At the PBEsol level, Ge3C (space group P3m1) shows a density of states within about 0.2 eV of the Fermi energy of 0.167 states/eV per atom. According to WC, Al2Cu (space group P-3m1, #164) (-1% biaxial strain in the (0001) plane) has a density of states within about 0.2 eV of the Fermi energy of 0.221 states/eV per atom, a mean Fermi speed of 10.79 10⁵ m/s, an E_strain of 1.833 meV atom⁻¹ and an average in-plane normal stress (+ tensile, − compressive) of -2.035 GPa. According to r2SCAN, VTaC2 (space group R-3m, #166) has a density of states within about 0.2 eV of the Fermi energy of 0.464 states/eV per atom. At the PBE level, HfVTiN3 (space group P3m1, #156) shows a density of states within about 0.2 eV of the Fermi energy of 0.481 states/eV per atom. According to r2SCAN, NbW2Si6 (space group C222, #21) (+3% uniaxial strain along [100]) has a density of states within about 0.2 eV of the Fermi energy of 0.235 states/eV per atom, an E_strain of 13.81 meV atom⁻¹ and a uniaxial stress (tension positive) of 10.35 GPa. According to RPBE, Fe2PtCo (space group Pmmm, #47) (remark: doubtful: it relaxed to a cell whose proportions differ from the given one's by over 8%) has a density of states within about 0.2 eV of the Fermi energy of 1.023 states/eV per atom, a mean Fermi speed of 2.883 10⁵ m/s, a DOS spin polarization near E_F of -73.17 % and a maximum local spin moment of 2.957 μ_B. At the LDA level, TiMoSeS (space group P3m1, #156) (+1.5% uniaxial strain along [11-20]) shows a density of states within about 0.2 eV of the Fermi energy of 0.677 states/eV per atom, a mean Fermi speed of 3.840 10⁵ m/s, an E_strain of 2.010 meV atom⁻¹ and a uniaxial stress (tension positive) of 2.735 GPa. According to PBEsol, Fe2GeO (space group Cmmm, #65) has a density of states within about 0.2 eV of the Fermi energy of 0.748 states/eV per atom, a mean Fermi speed of 2.592 10⁵ m/s, a DOS spin polarization near E_F of -37.37 % and a maximum local spin moment of 2.445 μ_B. According to PBE, NiSi (space group Pmmn, #59) (+1.2% uniaxial strain along [010]) has a density of states within about 0.2 eV of the Fermi energy of 0.290 states/eV per atom, a mean Fermi speed of 5.773 10⁵ m/s, an E_strain of 0.272 meV atom⁻¹ and a uniaxial stress (tension positive) of 0.640 GPa. According to PBE, Cu5ZnP2BiAs (space group Amm2, #38) has a density of states within about 0.2 eV of the Fermi energy of 0.452 states/eV per atom. According to PBEsol, FeCo2Pt2 (space group I4/mmm, #139) (on the lattice of FeCo2Ni2) has a density of states within about 0.2 eV of the Fermi energy of 1.569 states/eV per atom, a DOS spin polarization near E_F of 2.17 % and a maximum local spin moment of 1.734 μ_B. At the SCAN level, ZrMoTe4 (space group P-6m2) shows a density of states within about 0.2 eV of the Fermi energy of 0.244 states/eV per atom. According to optB88-vdW, Co2PdMn (space group P2_1/m, #11) has a density of states within about 0.2 eV of the Fermi energy of 1.479 states/eV per atom, a DOS spin polarization near E_F of -15.54 % and a maximum local spin moment of 1.340 μ_B. At the PBEsol level, RuAl2Co (space group Fm-3m, #225) (at 15 GPa) shows a density of states within about 0.2 eV of the Fermi energy of 0.462 states/eV per atom and a mean Fermi speed of 5.072 10⁵ m/s. At the PBEsol level, B20 MnSi (space group P2_13, #198) shows a density of states within about 0.2 eV of the Fermi energy of 0.689 states/eV per atom, a DOS spin polarization near E_F of -34.79 % and a maximum local spin moment of 0.896 μ_B. Measurements on it find an ordered moment of 0.4 μB (B20, for Mn, approximate, helical ordered state). According to LDA, ordered Hf0.5Zr0.5B (space group P4/mmm, #123) has a density of states within about 0.2 eV of the Fermi energy of 0.571 states/eV per atom and a mean Fermi speed of 6.458 10⁵ m/s. According to PBE, Nb2SiC (space group P4/mmm, #123) has a density of states within about 0.2 eV of the Fermi energy of 0.528 states/eV per atom, a mean Fermi speed of 5.645 10⁵ m/s, a Hill shear modulus of 110.3 GPa, a polycrystalline Young's modulus (Hill) of 278.8 GPa, a C11 of 343.5 GPa and a C12 of 175.0 GPa. At the PBE level, Nb3TaC4 (space group R-3m) shows a density of states within about 0.2 eV of the Fermi energy of 0.381 states/eV per atom. According to LDA, Ag (space group Im-3m) has a density of states within about 0.2 eV of the Fermi energy of 0.268 states/eV per atom, a mean Fermi speed of 14.14 10⁵ m/s, a C11 of 130.2 GPa, a C12 of 137.9 GPa and a C44 of 82.67 GPa. According to GFN1-xTB (tight binding), GeC (space group P-6m2) has a density of states within about 0.2 eV of the Fermi energy of 0.514 states/eV per atom, a mean Fermi speed of 6.728 10⁵ m/s and an E − E(P63/mmc) of 1109 meV atom⁻¹. At the PBEsol level, L12-ordered Fe3Pt (+1% uniaxial strain along [001]) shows a density of states within about 0.2 eV of the Fermi energy of 1.149 states/eV per atom, a DOS spin polarization near E_F of -37.38 %, a maximum local spin moment of 2.537 μ_B, an E_strain of 0.345 meV atom⁻¹ and a uniaxial stress (tension positive) of 0.771 GPa. Experiment gives unstrained Fe3Pt (Pm-3m) an ordered moment of 2.7 μB (for Fe). At the r2SCAN level, Zn3TlPAs2 (space group P-6m2, #187) shows a density of states within about 0.2 eV of the Fermi energy of 0.434 states/eV per atom. At the WC level, Cu2GePSb (space group P4mm, #99) (on the lattice of Cu2GePAs) shows a density of states within about 0.2 eV of the Fermi energy of 0.324 states/eV per atom. At the optB88-vdW level, Co3Si (space group P6_3/mmc, #194) (spins alternating (0001) planes) shows a density of states within about 0.2 eV of the Fermi energy of 1.087 states/eV per atom and a maximum local spin moment of 0.000 μ_B. According to PBE, ordered Zr0.5Ti0.5Si2 (space group F222, #22) (+1.5% shear strain between [100] and [010]) has a density of states within about 0.2 eV of the Fermi energy of 0.354 states/eV per atom, an E_strain of 1.037 meV atom⁻¹ and a stress in shear of 1.438 GPa. According to PBE, TiMo2CN2 (space group P-3m1, #164) has a density of states within about 0.2 eV of the Fermi energy of 0.491 states/eV per atom. According to PBEsol, HfSnP2Cl2 (space group Pm) has a density of states within about 0.2 eV of the Fermi energy of 0.418 states/eV per atom. According to PBE, Mo2Pt3Pd (space group Pmm2, #25) (+1% biaxial strain in the (001) plane) has a density of states within about 0.2 eV of the Fermi energy of 0.636 states/eV per atom. At the PBEsol level, PtPd3Ni2Si3 (space group Amm2, #38) (-2% uniaxial strain along [001]) shows a density of states within about 0.2 eV of the Fermi energy of 0.219 states/eV per atom, an E_strain of 2.725 meV atom⁻¹ and a uniaxial stress (tension positive) of -3.056 GPa. According to PBEsol, Ag3Cu3SnGe (space group Pmm2, #25) (on the lattice of Ag3Cu3SnSb) has a density of states within about 0.2 eV of the Fermi energy of 0.303 states/eV per atom. At the PBE level, BC8 Sn shows a density of states within about 0.2 eV of the Fermi energy of 0.286 states/eV per atom. At the r2SCAN+D3(BJ) level, In2AlN2Sb (space group P3m1, #156) shows a density of states within about 0.2 eV of the Fermi energy of 0.189 states/eV per atom.